At the HISS level, MoRu₃Co₂ (P-6m2) (remark: doubtful) shows a V/N of 13.8 Å^3/atom. According to GGA-PBEsol, Sr2SeTe (R-3m) has a V/N of 32.9 Å^3/atom. At the r²SCAN level, V4B2SnGe (P-6m2) shows a V/N of 13.1 Å^3/atom. At the DFT-LDA level, HfPtS4 (P-3m1) shows a V/N of 19.1 Å^3/atom. At the PET-OMat-S (machine-learned potential) level, TaMo₂WN₄ (Amm2) shows a V/N of 10.4 Å^3/atom. At the DFT-LDA level, ZnGeIn4O8 (R3m) shows a V/N of 12.9 Å^3/atom. At the r²SCAN level, ZnGeO3 (R-3c) shows a V/N of 11.1 Å^3/atom. At the r²SCAN level, Ti2ZnN (P63/mmc) (+1% biaxial strain in the (0001) plane) shows a V/N of 13.2 Å^3/atom. According to DFT-LDA, Sn2GeS3 (Cm) has a V/N of 21.8 Å^3/atom. According to HSE, PtTe₂ (Pnnm) has a V/N of 25.6 Å^3/atom. Experimentally, PtTe2 (P-3m1) has a volume of 24.43 Å³/atom (diffraction). At the PET-OMAD-S (machine-learned potential) level, Co₂GaAl (Fm-3m) shows a V/N of 11.3 Å^3/atom. According to r2SCAN+D3(BJ)-ATM, c-BP has a V/N of 11.6 Å^3/atom. As measured, BP (F-43m) has a volume of 11.68 Å³/atom (diffraction).